First-principles data

Calculations on NaLuO2 (P63/mmc) (+2% uniaxial strain along [1-100], other dimensions held) with B1WC yield a calculated smallest direct gap of 4.867 eV.
Calculations on Br2 Cl1 I3 K1 Rb1 Zr1 (P1, no. 1) with DFT (PBEsol) (remark: doubtful) yield a hole mass (harmonic mean over directions) of 1.085 m_e.
With hybrid DFT (HSE06), we obtain for Sb1 Sc2 Sn1 (R-3m, no. 166) a lowest optical phonon at the zone centre (negative if imaginary) of 108.0 cm⁻¹.
With hybrid DFT (HSE06), we obtain for Ag3 La1 Pt2 (P6/mmm, no. 191) a calculated band gap of 0.00 eV.
With DFT (PBEsol), we obtain for As1 Ir2 Sb1 Se2 (P21, no. 4) (ε_[001] = -0.75%, uniaxial) a static dielectric constant of 23.2.
With DFT (PBEsol), we obtain for Cr1 Mo1 V2 (F-43m, no. 216) ((001) in-plane biaxial strain of +3%) a calculated band gap of 0.00 eV.
Calculations on LaAuTe2 (Pnnm) with DFT (r2SCAN) yield a calculated band gap of 1.71 eV.
Calculations on At2 F1 Y1 (Cm, no. 8) with rVV10 yield a highest zone-centre vibration of the computed cell of 256.8 cm⁻¹.
Experimentally, unstrained PbSe (NaCl type, Fm-3m) has a zone-centre TO phonon of 44 cm⁻¹ (77 K). Calculations on rock-salt PbSe (Fm-3m, no. 225) (ε_[111] = -2.4%, uniaxial) with PET-OMAD-S (machine-learned potential) (remark: without LO-TO splitting) yield a highest zone-center phonon of 59 cm-1.
Calculations on Cd1 Cl3 Fr1 (Pm-3m, no. 221) with PBEsol+SOC (remark: doubtful) yield a hole mass (harmonic mean over directions) of 0.619 m_e.
Calculations on half-Heusler NbIrGe with v2-sregTM (remark: doubtful) yield a hole mass (harmonic mean over directions) of 0.680 m_e.
With DFT (r2SCAN), we obtain for Fe2 V1 (I4/mmm, no. 139) (remark: doubtful) a density of states within about 0.2 eV of the Fermi level of 0.424 states/eV per atom, a mean Fermi velocity of 4.362 10⁵ m/s, a spin polarisation near the Fermi level of 3.68 % and a largest spin moment on one atom of 2.635 μB.
With DFT (r2SCAN), we obtain for As4 Be1 Mg1 Pb2 (I-4, no. 82) a density of 5.937 g/cm³, a mean distance to the nearest neighbour of 2.432 Å, a lattice constant a of 5.885 Å, a lattice constant c of 12.07 Å and a mean distance from the Pb site to its 4 nearest neighbours of 2.728 Å.
With DFT (PBEsol), we obtain for Ca2 N2 S1 (C2/c, no. 15) a lowest optical phonon at the zone centre (negative if imaginary) of 92.83 cm⁻¹.
Calculations on Ba2 Ca1 Pb1 Se4 (P2/m, no. 10) with DFT (r2SCAN) yield a lowest optical phonon at the zone centre (negative if imaginary) of 42.00 cm⁻¹, a mean electronic relative permittivity of 6.148 and a long-wavelength refractive index (mean over directions) of 2.479.
Calculations on Ba1 Ca2 N8 Sr1 (P2, no. 3) with SevenNet-l3i5 (machine-learned potential) yield a transverse speed of sound in a polycrystal of 2.350 km/s and an elastic Debye temperature of 313.4 K.
Calculations on YAgCu (I4mm) with PET-OMAD-S (machine-learned potential) yield an elastic constant C44 of 34.25 GPa, a Poisson's ratio (Hill average) of 0.338, a longitudinal speed of sound in a polycrystal of 4.091 km/s, a transverse speed of sound in a polycrystal of 2.024 km/s and an elastic Debye temperature of 254.4 K.
With MACE-MPA-0 (machine-learned potential), we obtain for ScAuO2 (P63/mmc) a volume of 14.2 Å³/atom.
In experiments on Sn1 Zr3 (Pm-3n), the volume is 22.31 Å³/atom (diffraction). Calculations on Sn1 Zr3 (P63/mmc, no. 194) with SevenNet-l3i5 (machine-learned potential) yield a volume of 22.4 Å³/atom.
Calculations on MgZnO2 (P3m1) (-2% biaxial strain in the (0001) plane) with DFT (LDA) yield an energy relative to the unstrained cell of 5.690 meV/atom and a mean in-plane stress, positive in tension of -4.104 GPa.
With DFT (r2SCAN), we obtain for GaAlN2 (P4/nmm) (at 2.5 GPa) a lattice constant a of 2.912 Å, a lattice constant c of 8.261 Å, a density of 5.913 g/cm³, a mean distance to the nearest neighbour of 2.020 Å, a shortest distance from Al to its first shell of neighbours of 1.988 Å and a longest distance from Al to its first shell of neighbours of 2.059 Å.
With DFT (PBEsol), we obtain for O6 Sr2 Ti1 Zr1 (C2/m, no. 12) a volume of 12.7 Å³/atom.
With DFT (r2SCAN), we obtain for Ba1 Pd1 Sn1 (P63/mmc, no. 194) a bulk modulus of 49 GPa.
With HLE16, we obtain for Sc2ZnHfO6 (R3) a mean electronic relative permittivity of 4.291, a long-wavelength refractive index (mean over directions) of 2.071 and a birefringence (extraordinary less ordinary index) of -0.075.
Calculations on CuHg2GaS4 (I-4) with PET-OMat-S (machine-learned potential) yield a formation energy of -0.35 eV/atom.
Calculations on Al2 C1 Mn2 Y1 (P4/mmm, no. 123) with DFT (PBEsol) yield a lattice constant a of 3.874 Å, a lattice constant c of 5.525 Å, a density of 5.303 g/cm³, a mean distance to the nearest neighbour of 2.241 Å and a mean distance from Mn to its 2 nearest neighbours of 1.937 Å.
With DFT (PBEsol), we obtain for AuGeAs2 (C2/m) (+3% biaxial strain in the (100) plane) (remark: without LO-TO splitting) a highest zone-center phonon of 224 cm-1.
Calculations on Al1 Ge2 La1 Pt1 (I4mm, no. 107) with DFT (r2SCAN) (remark: without LO-TO splitting) yield a highest zone-center phonon of 346 cm-1.
Experimentally, MgTe (P63mc) has a band gap of 3.49 eV (β, wurtzite, direct). Calculations on wurtzite MgTe (P63mc) with r2SCAN0 yield a calculated smallest direct gap of 4.341 eV.
With DFT (r2SCAN), we obtain for Ni1 Pd5 Ta4 (Cmmm, no. 65) a lowest optical phonon at the zone centre (negative if imaginary) of 76.06 cm⁻¹.
With DFT (PBEsol), we obtain for Mo3 N4 Nb3 (P4mm, no. 99) a density of states within about 0.2 eV of the Fermi level of 0.389 states/eV per atom.
With BEEF-vdW, we obtain for AlRu (P21/m) (on the lattice of AlCu) (remark: doubtful: a control may not isolate what it is meant to, or may not be quite as described) a density of states within about 0.4 eV of the Fermi level of 0.794 states/eV per atom.